First-principles data

- GeSi3O8 (P312): HSE06@PBE theoretical electronic band gap 6.43 eV
- trigonal Sn4S3SeTe4 (P3m1, trigonal), under +5.4% shear between [11-20] and [1-100]: revPBE+D3(BJ) theoretical electronic band gap 0.00 eV
- rhombohedral CaMnS2 (R3m, rhombohedral): DFT-PBEsol (remark: not the ground state) theoretical electronic band gap 0.77 eV
- GeSc2Te4 (F222): PBE0 theoretical electronic band gap 1.44 eV
- monoclinic CaTiCd4Sb4 (P2/m, monoclinic), uniaxial strain ε = -1.2% along [010]: DFT-PBEsol theoretical electronic band gap 0.00 eV
- rhombohedral LiF2H (R-3m, rhombohedral): revPBE+D3(BJ) theoretical electronic band gap 8.44 eV
- tetragonal RbK2Mn2F7 (I4/mmm, tetragonal), under biaxial strain of +0.5% in the (001) plane: DFT-PBE (remark: not the ground state) theoretical electronic band gap 1.62 eV
- trigonal TiSn3Se8 (P-3m1, trigonal), uniaxial strain ε = +1% along [1-100]: PBE+D3(BJ) theoretical electronic band gap 0.00 eV
- ZrSSe, ultrathin sheet: DFT-r2SCAN theoretical electronic band gap 1.19 eV
- rhombohedral LiBiCl6 (R-3, rhombohedral), uniaxial strain ε = -1% along [0001]: RPBE theoretical electronic band gap 0.71 eV
- cubic PbTiO3 (Pm-3m, cubic): DFT (LDA) theoretical electronic band gap 1.54 eV
- orthorhombic MoPt2Si3 (Pmc2_1, orthorhombic), uniaxial strain ε = -2.25% along [001]: DFT-PBEsol theoretical electronic band gap 0.00 eV
- trigonal Re2Mo2S7Se (P3m1, trigonal): DFT (LDA) theoretical electronic band gap 0.00 eV
- L12 VRh3, uniaxial strain ε = +2.4% along [001]: DFT-PBEsol theoretical electronic band gap 0.00 eV
- rhombohedral PbCdSe2 (R3m, rhombohedral), at 1 gigapascals: HSE06@PBE theoretical electronic band gap 1.44 eV
- orthorhombic Ag6Cl5I (Cmmm, orthorhombic): HSE06@PBE theoretical electronic band gap 1.94 eV
- tetragonal PdPtNi6 (P4/mmm, tetragonal): DFT-r2SCAN theoretical electronic band gap 0.00 eV
- Pd2Au3Cd2Si3 (P2/m), on the lattice of Pd2Au3In2Si3: DFT-PBE theoretical electronic band gap 0.00 eV
- β-Sn (I4_1/amd, tetragonal): WC theoretical electronic band gap 0.00 eV; vs experiment: band gap 0 eV (a metal, no gap)
- SrHF (F-43m): HSE06@PBE theoretical electronic band gap 5.86 eV
- monoclinic GeSi2O6 (C2, monoclinic), uniaxial strain ε = +1.5% along [001]: DFT-r2SCAN theoretical electronic band gap 5.24 eV
- rock-salt SrTe (Fm-3m), -2.4% uniaxial strain along [001]: GW (G0W0 from PBE) theoretical electronic band gap 2.86 eV; vs experiment: unstrained SrTe (Fm-3m): smallest direct gap 3.6 eV (optical spectroscopy)
- BiSb3S6, ultrathin sheet, +1% in-plane uniaxial strain perpendicular to the shortest lattice vector: PBE0@PBE theoretical electronic band gap 2.97 eV
- monoclinic ordered SnS0.6Se1.4 (Cm, monoclinic), +2.4% equibiaxial strain in (010), other strain components zero: PBE+D3(BJ) theoretical electronic band gap 0.60 eV
- rutile GeO2 (P42/mnm): DFT-r2SCAN theoretical electronic band gap 1.84 eV; vs experiment: band gap 4.68 eV (rutile, 10 K, optical absorption)
- trigonal ordered In0.5Ga0.5N (P3m1, trigonal): DFT-HSE06 theoretical electronic band gap 1.06 eV; vs experiment: In0.5Ga0.5N (alloy, wurtzite, P63mc): band gap 1.75 eV (film, 295 K, optical absorption)
- Hf2S3Se (P3m1), +3% biaxial strain in the (0001) plane: GW (G0W0 from PBE) theoretical electronic band gap 1.74 eV
- tetragonal TaO2F (P4/mmm, tetragonal): DFT (LDA) theoretical electronic band gap 1.47 eV; vs experiment: TaO2F (Pm-3m): optical gap 4.1 eV (powder, diffuse reflectance)
- tetragonal ordered TiGa0.5Al0.5 (P4/mmm, tetragonal), uniaxial strain ε = +4.5% along [110]: DFT-PBEsol theoretical electronic band gap 0.00 eV
- Hf2Zr3S10, sheet, -1.2% biaxial strain in its plane: HSE06@PBE theoretical electronic band gap 2.04 eV
- wurtzite ZnS (P63mc), -0.5% biaxial strain in the (0001) plane: PBEsol+D3(BJ) theoretical electronic band gap 2.28 eV; vs experiment: unstrained ZnS (2H, P63mc): band gap 3.91 eV (2 K, gap at Gamma)
- MoSeTe, ultrathin sheet: DFT-HSE06 theoretical electronic band gap 1.76 eV